- HfAl₄C₄ (space group P3m1): HSE06 calculated E_g 0.00 eV
- KLaCu₄O₈ (space group I-4m2): HSE06 average volume per atom 14.7 Å3/atom
- kagome FeSn (space group P6/mmm), (10-10) surface: r²SCAN WF 4.32 eV; vs measured: FeSn (hexagonal kagome (alternating Fe3Sn and Sn2 layers), P6/mmm): work function = 4.1 eV (film, (0001) face, secondary electron cut-off photoemission)
- FeIr₂ (space group Immm), Cu as a dilute alloying solute: r²SCAN dilute heat of solution of Cu 0.23 eV, heat of solution of copper at its solubility limit 0.23 eV, Cu impurity relaxation volume Ω_rel -1.9 Å3, enthalpy of solution at saturation relative to that from the pure element 0.00 eV
- Y₆Mg₅Si₄(001) (space group Immm): r²SCAN E_surf 0.87 J/m²
- TlPd₂GaSe₄ (space group P4/nmm): HSE06 magnetic moment 0.00 μB per atom
- Gd₂TiO₅ (space group Pnma): a learned potential, harmonic, on a structure that the potential relaxed and DFT didn't MLIP-predicted lowest ω_opt(Γ) (< 0 if imaginary) 71 cm⁻¹, MLIP highest zone-center phonon frequency without the non-analytical correction 850 cm⁻¹, phonon ω_min over cell-doubling q (ML potential, < 0 if imaginary) 43 cm⁻¹, most negative phonon frequency (MLIP, 0 if no imaginary modes) 0 cm⁻¹, upper limit of the phonon spectrum predicted by an ML potential 860 cm⁻¹, mean phonon frequency ⟨ω⟩ (MLIP) 343 cm⁻¹
- Li6Gd2UN6 (space group P-31m), neutral N vacancy, N-rich: r²SCAN E_form 3.36 eV
- Na₂HfGeO₅ (space group Cmc2₁): r2SCAN+rVV10 rigidity modulus 55 GPa, tensile modulus 141 GPa
- Rb2HgCd2Te4 (space group Ibam): an optimally tuned hybrid (PBE-based, with a spin-orbit correction) calculated smallest vertical gap minus fundamental gap at the optimally tuned hybrid level 0.00 eV
- wurtzite-stannite Li₂CdGeS₄: r2SCAN+rVV10 magnetic moment 0.00 μB per atom
- CaSc₃Rh₈Ga₄ (space group Pm-3m): r²SCAN ΔE_f -0.91 eV atom⁻¹
- CuHgZnAlTe4 (space group Pc): r2SCAN+rVV10 average volume per atom 29.0 Å3/atom
- D022 VPt3 (space group I4/mmm), (111) surface: r²SCAN WF 4.98 eV
- Ni₅Zn₆Ga₂ (space group I-43m): r²SCAN theoretical density 8.55 g/cm³, formation energy ΔE_cp relative to the most competing phases 56 meV per atom, atomization energy per atom 3.14 eV atom⁻¹, DOS at E_F 0.54 per eV per atom
- HfTaC₂ (space group Fd-3m): r²SCAN average volume per atom 11.7 Å3/atom